cubic potassium hexachlorotellurate, 2 GPa
functional: PBEsol
lattice constant a: 9.753 Å
density: 2.997 g/cm³
mean distance to the nearest neighbour: 2.721 Å
shortest distance from Te to its first shell of neighbours: 2.513 Å
longest distance from Te to its first shell of neighbours: 2.513 Å
change in volume: -9.408 %
observed: K2TeCl6 (K2PtCl6 type (J1_1), Fm-3m) at ambient pressure: a = 10.16 Å; K2TeCl6 (phase not stated) at ambient pressure: density = 2.645 g/cm³

Bi2TiAlO6 (I4/m), at 12 GPa
functional: PBE
density of states within about 0.2 eV of the Fermi level: 0.317 states/eV per atom

ReWMoO9 (P2/m, monoclinic)
functional: RPBE
calculated band gap: 0.00 eV

LiMgNiF6 (P-31c)
functional: r2SCAN
largest spin moment on one atom: 1.000 μB

LuTaO4 (P-4m2), at 15 GPa
functional: r2SCAN
calculated smallest direct gap: 2.922 eV

SnSeTe (P3m1)
functional: optB88-vdW
density of states within about 0.2 eV of the Fermi level: 0.600 states/eV per atom
mean Fermi velocity: 6.838 10⁵ m/s

HfZr3Si4O4 (I4mm, tetragonal)
functional: MACE-MPA-0 (machine-learned potential)
formation energy: -1.83 eV per atom

4H-Cu (P63/mmc), +0.5% uniaxial strain along [11-20]
functional: LDA
remark: without LO-TO splitting
highest zone-center phonon frequency: 275 cm⁻¹

PbTiO3 (Amm2), +1.5% biaxial strain in the (001) plane, other dimensions held
functional: PBE
mean distance to the nearest neighbour: 1.985 Å
shortest distance from Pb to its first shell of neighbours: 2.408 Å
longest distance from Pb to its first shell of neighbours: 2.640 Å

defect chalcopyrite HgAl2Se4, 2 GPa
functional: optB88-vdW
hole mass (harmonic mean over directions): 0.337 m_e

Ni2GeSi (P2_1, monoclinic), ε_biax = +1% in the (001) plane
functional: PET-OMat-S (machine-learned potential)
volume: 12.4 Å³ per atom

Cu3TeS3Cl (R3m, rhombohedral), ε_biax = +2% in the (0001) plane
functional: PBEsol
volume: 19.9 Å³ per atom
observed: unstrained Cu3TeS3Cl (R3m): volume = 20.34 Å³/atom (293 K, diffraction)